crystal & symmetry & case & lab value & method & remark & volume [Å³ per atom] \\
\hline
orthorhombic RbKAl$_{2}$Cl$_{8}$ & Cmmm, No. 65 & - & - & r²SCAN+rVV10 & - & 25.8 \\
TaMoSSe3 & P3m1 & - & - & rev-vdW-DF2 & - & 20.8 \\
BaZrO3 & I4/mcm & - & BaZrO3 (Pm-3m): volume = 14.73 Å³/atom (diffraction) & rigid-ion Morse (force field) & doubtful & 14.8 \\
Pd3NiSb12 & R-3 & - & - & GGA-PBE & - & 26.6 \\
orthorhombic SrPbHf$_{2}$O$_{6}$ & Amm2, No. 38 & -2.4% axial strain in the [010] direction & - & PET-OMat-S+D3(BJ) (machine-learned potential) & - & 13.7 \\
trigonal Cu$_{2}$ScGaO$_{4}$ & P-3m1, No. 164 & - & - & SevenNet-l3i5 (machine-learned potential) & - & 12.2 \\
rhombohedral In$_{6}$PAs$_{4}$Sb & R3, No. 146 & +1% axial strain in the [1-100] direction & - & MACE-MPA-0 (machine-learned potential) & - & 30.1 \\
Sr₂HfNbO₆ & I4/m, #87 & under biaxial strain of -0.75% in the (100) plane & - & GGA-PBEsol & - & 13.1 \\